Computed values

DFT-PBE predicts that La2YAl3O9 in Cmmm has an atomic volume of 11 Å3/atom. MACE-MPA-0 (machine-learned potential) predicts that příbramite (CuSbSe2) in Pnma (+1.5% biaxial strain in the (001) plane) has an atomic volume of 25 Å3/atom. DFT-PBEsol gives YTaO4 in P-4m2 an atomic volume of 11 Å3/atom. Experimentally, YTaO4 (P2/c) has a volume of 12.25 Å³/atom (diffraction). PET-OMAD-S (machine-learned potential) predicts that gamma-H2CdO2 (under uniaxial strain of -2% in the [100] direction) has an atomic volume of 10 Å3/atom. In the lab, unstrained H2CdO2 (Cm) shows a volume of 9.85 Å³/atom (diffraction). PET-OMat-S (machine-learned potential) gives MgZnMo2O8 in P2 an atomic volume of 11 Å3/atom. PET-OMAD-S+D3(BJ) (machine-learned potential) predicts that HfZrSn2S8 in Pm ((001) biaxial strain, ε = +1%) has an atomic volume of 21 Å3/atom. PET-OMAD-S (machine-learned potential) gives Ba2Ru2N3F3 in Fmm2 (under uniaxial strain of +1.6% in the [100] direction) an atomic volume of 19 Å3/atom. PBE+D3(BJ) predicts that TaMoS2Se2 in P3m1 has an atomic volume of 19 Å3/atom. PET-OMat-S (machine-learned potential) gives TiSnS4 in Pc ((001) biaxial strain, ε = -1.2%) (remark: doubtful: it relaxed to a cell whose proportions differ from the given one's by over 8%) an atomic volume of 21 Å3/atom. MEAM (force field) gives MnFeNi6 in P4/mmm (+0.8% biaxial strain in the (001) plane) an atomic volume of 11 Å3/atom. RPBE predicts that BYNO in Fm-3m ((111) biaxial strain, ε = +0.5%) has an atomic volume of 16 Å3/atom. In experiments on unstrained Ba2YNbO6 (Fm-3m), the volume is 14.99 Å³/atom (diffraction). rVV10 predicts that ScNbZr2F6 in Amm2 (at 6 GPa) has an atomic volume of 13 Å3/atom. DFT-PBEsol predicts that NbCo6Ge3Si3 in P6mm has an atomic volume of 12 Å3/atom. MACE-MPA-0 (machine-learned potential) predicts that TaNbW2Mo2 in Amm2 (+1.6% biaxial strain in the (100) plane) has an atomic volume of 17 Å3/atom. DFT-PBEsol gives HgGaSn2O6 in R3 ((0001) biaxial strain, ε = +1%) an atomic volume of 13 Å3/atom. PBE+D3(BJ) predicts that MoSSe in P-6m2 (under uniaxial strain of -0.8% in the [1-100] direction) has an atomic volume of 18 Å3/atom.